First-principles data

AcTeS (space group I4/mmm) was studied in r²SCAN, where its volume equals 29.6 Å³ per atom.
Within r²SCAN, LiMnS2 (lithium manganese sulfide) (space group P21/c, #14) is found to have a volume of 16.2 Å³ per atom.
Within r²SCAN, Sr2Nb2O5 (strontium niobium oxide) (space group P4/mmm, #123) is found to have a volume of 14.5 Å³ per atom.
CuInSiTe4 (space group I-4, #82) was studied in r2SCAN+rVV10, where its volume equals 30.0 Å³ per atom.
Within r²SCAN, intermetallic Mg4HgIn (space group Amm2, #38) is found to have a volume of 21.6 Å³ per atom.
Ga2I3 (gallium iodide) (space group R-3, #148) was studied in r2SCAN+rVV10, where its volume equals 42.2 Å³ per atom. As measured, Ga2I3 (P21/c) has a volume of 37.40 Å³/atom (diffraction).
Within r2SCAN+rVV10, SrSbF (space group P4/nmm) is found to have a volume of 25.0 Å³ per atom.
Ca3Ni4In4 (space group I-43m) was studied in r²SCAN, where its volume equals 21.1 Å³ per atom.